Crystal & Symmetry & Case & Theory & Remark & Result & observed \\
\hline
ZnTe & F-43m & Ar migration by the interstitial mechanism, zinc-blende, charge 0 & r²SCAN & - & migration barrier (in all three dimensions) 0.95 eV & - \\
palladium selenite & P2$_{1}$/m, no. 11 & nitrogen at the oxygen position, site 2e at 0.29 0.25 0.94 & r2SCAN+rVV10 with HSE06 band edges & - & emission width at 300 K (hole capture at charge -1) 0.36 eV & - \\
BiInTaO$_{6}$(110) slab & P4$_{2}$nm, no. 102 & outermost layer O, subsurface 2 O & r²SCAN & - & tensile surface stress averaged over directions 1.1 N/m & - \\
α-quartz silica & - & zirconium at the silicon position adjacent to a sodium interstitial defect & PBE0 & the host may rearrange around Zr_Si–Na_i(-1) & transition level above valence band (+1/-1) 6.70 eV & - \\
LaPtGe(001) slab & I4$_{1}$md, no. 109 & outermost layer a half layer of La, subsurface Ge and, on the other side, outermost layer a half layer of La, subsurface Pt & r²SCAN & - & mean surface energy 1.49 J/m²; mean tensile surface stress averaged over directions -0.2 N/m & - \\
yavapaiite-type BaGe(PO$_{4}$)$_{2}$ & C2/m, no. 12 & vacant germanium site & r2SCAN with HSE06 band edges & - & transition level above valence band (-3/-4) 4.29 eV; transition level below conduction band (-3/-4) 2.25 eV & - \\
La$_{2}$Y$_{3}$Si$_{4}$(010) slab & P2$_{1}$/c, no. 14 & outermost layer LaY, subsurface Si & r²SCAN & - & work function 2.60 eV & - \\
Cu$_{2}$Sc$_{2}$O$_{5}$ & Pna2$_{1}$, no. 33 & Cu/Sc site exchange, charge: 0 & r²SCAN & - & energy to exchange two nearby atoms 1.27 eV & - \\
Y6In2C & Fm-3m & (100) surface, ending in Y4C over Y2In2 & r²SCAN & - & work function 3.23 eV & - \\
WAs2 & C2/m & (10-1) surface, ending in As over As and W & r²SCAN & - & surface energy 0.88 J/m² & - \\
BeZnSi$_{2}$P$_{4}$ & I-4, no. 82 & vacant beryllium site, in the growth that favours it most & r2SCAN with HSE06 band edges & further charges may be stable & formation energy with Fermi level in mid gap 1.90 eV & - \\
rutile-type PdF2 & P42/mnm & - & r²SCAN & - & volume 14.0 Å³ per atom & volume 13.87 Å³/atom (diffraction) \\
1T'-molybdenum ditelluride & - & dilute solid solution of silicon & r2SCAN+rVV10 & it replaces Te; with a chemical potential of -0.29 eV for the replaced atom & heat of solution from its element 0.63 eV & - \\
C$_{2}$H$_{4}$O$_{6}$P$_{2}$Sn$_{2}$(010) slab & P2$_{1}$/c, no. 14 & outermost layer O, subsurface O and Sn, from the bulk band edges & HSE06 & - & electron affinity 1.12 eV & - \\
4Hc-tantalum diselenide & P6$_{3}$mc, no. 186 & - & r2SCAN+rVV10 & - & calculated band gap with spin-orbit coupling 0.00 eV & TaSe2 (phase not stated): band gap 0 eV (a metal, no gap) \\
Al$_{3}$O$_{3}$(PO$_{4}$) & R3m, no. 160 & (11-20) surface plane, outermost layer AlO, subsurface O, from the bulk band edges & r²SCAN & - & ionization potential 8.15 eV & - \\